Compound	Space group	Case	Method	Remark	Result	expt.
orthorhombic CoTaSi₂	Pnma, no. 62	-	PBE	-	maximum spin magnetic moment on a single atom 0.000 μB	-
tetragonal SrCaFe₂O₆	P4/mmm, no. 123	-	revPBE	-	maximum spin magnetic moment on a single atom 3.029 μB	-
rhombohedral Li₄SbNi₃O₈	R3̄m, no. 166	-	PBE+U	-	maximum spin magnetic moment on a single atom 1.670 μB	-
hexagonal GdPt₂Al₃	P6/mmm, no. 191	-	PBE+U	-	maximum spin magnetic moment on a single atom 6.920 μB	-
TiVO3	R3c	at 5 GPa	PBEsol	doubtful	maximum spin magnetic moment on a single atom 0.974 μB	-
LaGdO2Se	P3m1	on the lattice of LaGdO2S	PBE	-	maximum spin magnetic moment on a single atom 6.768 μB	-
rhombohedral Li₃Co₃MnO₈	R3̄m, no. 166	-	r2SCAN	-	maximum spin magnetic moment on a single atom 2.880 μB	-
tetragonal cobalt(II) oxide	I4̄m2, no. 119	+1.2% shear strain between [110] and [001]	PBE	-	maximum spin magnetic moment on a single atom 2.139 μB; E_strain 0.217 meV per atom; τ_shear 0.572 GPa	unstrained CoO (rock salt, Fm-3m): ordered moment 3.8 μB (for Co)
spherocobaltite (cobalt carbonate)	-	-	LAK	-	maximum spin magnetic moment on a single atom 2.723 μB	-
CuF2	Pbca	+1% uniaxial strain along [100]	r²SCAN+rVV10	-	maximum spin magnetic moment on a single atom 0.743 μB; E_strain 0.290 meV per atom; axial stress under uniaxial loading (tensile positive) 0.863 GPa	CuF2 (P21/c): ordered moment 0.75 μB (for Cu, at 1.9 K, by neutron diffraction, on a powder)
tetragonal YAgVO₄	P4/nmm, no. 129	-	PBE+U	-	maximum spin magnetic moment on a single atom 0.330 μB	-
monoclinic Ag₂NiPtO₄	Pc, no. 7	-	PBE+U	-	maximum spin magnetic moment on a single atom 1.750 μB	-
orthorhombic MoSiO₄	Cmmm, no. 65	on the lattice of MoGeO4	r2SCAN	-	maximum spin magnetic moment on a single atom 1.392 μB	-
rhodochrosite (manganese carbonate)	R3̄c, no. 167	-	PBEsol	-	maximum spin magnetic moment on a single atom 4.361 μB	ordered moment 5 μB (calcite, for Mn)
cubic Mo₄AlS₈	F4̄3m, no. 216	-	PBE	-	maximum spin magnetic moment on a single atom 0.097 μB	-
triclinic Sr₂Ni₇F₁₈	P1̄, no. 2	-	r2SCAN	-	maximum spin magnetic moment on a single atom 1.750 μB	-